compound & symmetry & case & theory & remark & result & expt. \\
\hline
Zr2CoNiIn intermetallic & Cmmm & - & LDA & - & density of electronic states g(E) within roughly 0.4 eV on either side of the Fermi level 0.707 states/eV per atom & - \\
PtNi6 intermetallic & C2/m & (100) facet, 10.0 Å thin film & PBEsol & - & average distance from each atom to its closest neighbor 2.429 Å; geometric slab thickness excluding atomic radii 9.234 Å; minimum interatomic distance 2.399 Å & - \\
CSi7 & P3m1 & (11-20) surface, 5.4 Å film & WC & doubtful & WF 4.8 eV & - \\
rock salt barium sulphide (110) & Fm-3m & 13.3 Å thin film & PBE & doubtful: it includes the strain energy of another functional's geometry & E_surf 0.7 J m-2 & - \\
defect pyrochlore CsW2O6 & - & - & r2SCAN & - & density of electronic states g(E) within roughly 0.4 eV on either side of the Fermi level 0.496 states/eV per atom & - \\
Cl2 I1 Li3 (100) & I4/mmm & 3.9 Å thin film & HSE06 & - & ionization energy 6.1 eV & - \\
Al5P2As3 & I-4m2 & - & PET-OMat-S (machine-learned potential) & - & stiffness matrix element C44 53.80 GPa; Voigt-Reuss-Hill Poisson ratio ν_VRH 0.258; calculated Vickers hardness (empirical relation) 6.333 GPa; aggregate compressional wave velocity VP 6.418 km s⁻¹; speed of sound (shear waves, polycrystal) 3.665 km s⁻¹; θD from elastic constants 430.0 K & - \\
Ga3Al3As2PSb3 & P31m & (10-10) surface, 18.8 Å film & PBE & - & calculated direct gap Eg,dir 0.809 eV & - \\
Hf2ZrTiO8 & P2 & - & MACE-MPA-0 (machine-learned potential) & - & ΔEf -3.5 eV per atom & - \\
hafnium trisulfide & - & isolated sheet & vdW-DF2 & - & ionization energy 6.2 eV & - \\
hexagonal diamond tin (0001) & P63/mmc & d_slab = 11.3 Å, hydrogen termination & PET-MAD-S 1.6 (machine-learned potential) & - & E_surf with the bulk solid and H2 molecules as reference states 0.471 J m-2 & - \\
Ag1 Bi1 Cl1 P1 & - & isolated sheet, at an in-plane biaxial strain of +1% & PBEsol & doubtful & electron affinity (EA) 3.9 eV & - \\
ordered Sc0.8Al0.1In0.1N & P2/m & - & HSE03 & doubtful: it includes the strain energy of another functional's geometry & mixing enthalpy with respect to R-3m Sc4InN5 and R-3m Sc4AlN5 12.35 meV atom⁻¹ & - \\
ordered Zr0.25Ti1.75N & Amm2 & neutral missing titanium atom (site 3 of 4), 24-atom supercell, referenced to the pure elements & PET-MAD-S 1.6 (machine-learned potential) & - & E_f 3.5 eV & - \\
TiWSi4 (titanium tungsten silicide) & F222 & - & PBE & - & ΔEf -0.4 eV per atom & - \\
YGaO3 (yttrium gallium oxide) & R32 & neutral missing gallium atom, 40-atom supercell, referenced to the pure elements & MACE-MPA-0 (machine-learned potential) & - & E_f 6.6 eV & - \\
ordered Si0.375Ge0.625 & P-43m & - & PW91 & - & volume 22 Å^3/atom & - \\
demicheleite-(Br) (bismuth sulfide bromide) & Pnma & - & PBE+D3(BJ) & - & ΔEf -0.7 eV per atom & formation enthalpy = -168 kJ/mol (give or take 0.02, at 298 K, from decomposition pressures) \\
rock salt lutetium monoselenide & - & - & PBE+D3 & - & ΔEf -1.6 eV per atom & - \\
MgCd4ZnSe6 (magnesium cadmium zinc selenide) & Pm & tellurium atom occupying a selenium lattice site (site 2 of 6), 1/12 substitution & rev-vdW-DF2 & - & calculated widest DOS gap near the Fermi level EF 0.695 eV; calculated gap between the highest occupied and lowest unoccupied levels 0.695 eV & - \\
CaMgF4 (calcium magnesium fluoride) & Cmmm & (010) facet, 7.1 Å thin film & PBE & - & calculated energy gap 6.0 eV & - \\
zirconium & - & (111) surface slab, ~10 Å thick, outermost Zr replaced by Ti & PW91 & - & magnetic moment 0.6 μB per atom & - \\
InGa5N6 (indium gallium nitride) & P3m1 & oxygen atom occupying a nitrogen lattice site (site 1 of 6), 1/18 substitution & PBE & doubtful & substitution energy E_sub -1.5 eV & - \\
Al4Sb2AsBi & I-42m & - & PET-OMAD-S (machine-learned potential) & - & speed of sound (shear waves, polycrystal) 2.395 km s⁻¹; θD from elastic constants 261.2 K & - \\
wurtzite InN & P63mc & (11-20) surface, 7.1 Å film & LDA & - & electron affinity (EA) 5.0 eV & InN (P63mc): electron affinity = 5.8 eV \\
diamond cubic Si & Fd-3m & - & optB88-vdW & - & volume 20 Å^3/atom & volume = 20.02 Å³/atom (298 K, diffraction) \\
C1 Ge1 Si2 & Pmn21 & - & PBE & - & ΔEf 0.2 eV per atom & - \\
Re2RuPtSi2 (rhenium ruthenium platinum silicide) & Pmn21 & neutral missing platinum atom, supercell size: 24 atoms & vdW-DF2 & - & density of electronic states g(E) within roughly 0.4 eV on either side of the Fermi level 0.614 states/eV per atom & - \\
Sc2 Se1 Te2 & R3m & isolated sheet, 2 ML & PBE+D3(BJ) & - & cleaving energy 0.4 J m-2 & - \\
MoReS4 (molybdenum rhenium sulfide) & C2/m & isolated sheet, thickness 1 layer & optB88-vdW & - & cleaving energy 0.5 J m-2 & - \\
CoNiH2 & P4/mmm & - & PET-OMat-S (machine-learned potential) & - & volume 6 Å^3/atom & - \\
γ-gallium(II) selenide & - & with -1% equibiaxial strain applied parallel to (0001) & PBE+D4 & - & calculated widest DOS gap near the Fermi level EF 0.995 eV; calculated gap between the highest occupied and lowest unoccupied levels 0.995 eV & unstrained GaSe (R3m): band gap = 2.0 eV \\